DFT results

1. Al3PAs2 (space group I-4m2): GGA-PBEsol static relative permittivity 11.2
2. wurtzite AlSb, under biaxial strain of +2.25% in the (0001) plane: DFT-LDA (remark: doubtful) static relative permittivity 13.4 [expt.: unstrained AlSb (F-43m): static permittivity = 12.04]
3. CdZn3S4 (space group Pm), -2.4% biaxial strain in the (100) plane, other dimensions held: GGA-PBEsol static relative permittivity 8.6
4. zincblende CdTe: GGA-PBEsol (remark: doubtful) static relative permittivity 12.4 [expt.: static permittivity = 10.2 (zincblende, 300 K)]
5. K2NiF4-type Ba2PbO4: GGA-PBE static relative permittivity 34.8
6. 3R-MoSSe (space group R3m), uniaxially strained by -2% along [11-20]: PBE+D3(BJ) static relative permittivity 14.3
7. ordered In0.5Al1.5O3 (space group R-3): GGA-PBEsol static relative permittivity 9.4
8. HfTiSi2O8 (space group I-4m2), on the lattice of HfZrSi2O8: GGA-PBE static relative permittivity 25.8
9. K5CuSb2 (space group R-3m), under biaxial strain of +2.4% in the (0001) plane: GGA-PBEsol (remark: doubtful) static relative permittivity 16.5
10. MgLa2S4 (space group Fd-3m), at 1.5 GPa: GGA-PBEsol static relative permittivity 14.7
11. wurtzite BAs, under biaxial strain of -1.2% in the (0001) plane: GGA-PBEsol static relative permittivity 9.8
12. Li3N (space group P6/mmm), under biaxial strain of -1% in the (0001) plane: r²SCAN static relative permittivity 9.6 [expt.: unstrained Li3N (P6/mmm): static permittivity = 10.5 (in the basal plane, infrared reflectivity)]
13. CdMg4O5 (space group I-4m2), -2.4% biaxial strain in the (001) plane, other dimensions held: GGA-PBEsol static relative permittivity 6.5
14. ordered Ga0.25Al0.75N (space group Pm), under biaxial strain of +1% in the (010) plane: r²SCAN static relative permittivity 8.7
15. chalcopyrite MgSiN2 (space group I-42d), under biaxial strain of +0.75% in the (001) plane: GGA-PBE static relative permittivity 9.2 [expt.: unstrained MgSiN2 (Pna21): static permittivity = 10 (powder)]
16. KF (space group Fm-3m), -2% uniaxial strain along [001]: PBE+D3(BJ) static relative permittivity 5.8 [expt.: unstrained KF (Fm-3m): static permittivity = 5.46 (tabulated)]
17. 1T-HfS2 (space group P-3m1), under biaxial strain of +2.4% in the (0001) plane: PBE+D3(BJ) static relative permittivity 30.9 [expt.: unstrained HfS2 (CdI2 type, P-3m1): static permittivity = 23.1 (in the basal plane, 298 K, from oscillator fit to reflectance, infrared reflectance)]
18. LaCuOS (space group P4/nmm), uniaxially strained by +1.5% along [110]: GGA-PBEsol static relative permittivity 21.5
19. MgZnO2 (space group I41/amd), +1% uniaxial strain along [100], other dimensions held: GGA-PBEsol static relative permittivity 16.6
20. ceria (CeO2): GGA-PBEsol static relative permittivity 29.1 [expt.: static permittivity = 26 (cubic)]
21. CsSrF3 (space group Pm-3m), at the lattice parameters of CsHgF3: GGA-PBE static relative permittivity 21.0
22. CaCd2P2 (space group P-3m1), uniaxially strained by +1.6% along [11-20]: GGA-PBEsol (remark: doubtful) static relative permittivity 22.5
23. rhombohedral Al4C3 (space group R-3m), +3% biaxial (0001) strain at constant perpendicular cell length: GGA-PBEsol static relative permittivity 20.1
24. 2H-YCuO2 (space group P63/mmc): GGA-PBEsol static relative permittivity 11.1
25. NaO (space group P-62m), under biaxial strain of -2.4% in the (11-20) plane: GGA-PBE static relative permittivity 5.7
26. WS2 (space group P63/mmc), at 1 GPa: PBE+D3(BJ) static relative permittivity 11.9
27. wurtzite AlP (space group P63mc): GGA-PBE static relative permittivity 10.5 [expt.: AlP (zincblende, F-43m): static permittivity = 9.8 (298 K)]
28. Ti2CO2 (space group I-4m2): GGA-PBEsol (remark: doubtful) static relative permittivity 18.2
29. low cristobalite (SiO2), under biaxial strain of +2% in the (100) plane: GGA-PBEsol static relative permittivity 3.9 [expt.: unstrained SiO2 (cristobalite, P41212): static permittivity = 3.81 (ceramic, microwave frequency)]
30. ferroelectric LiNbO3 (space group R3c), uniaxially strained by +1.6% along [0001]: GGA-PBEsol static relative permittivity 36.7 [expt.: unstrained LiNbO3 (R3c): static permittivity = 28 (single crystal, 298 K, component along modulating field)]
31. ordered Ga0.5Al0.5N (space group R-3m), at 6 GPa: GGA-PBEsol static relative permittivity 26.5
32. ScAlO3 (space group R3m): PBE+D3(BJ) static relative permittivity 26.5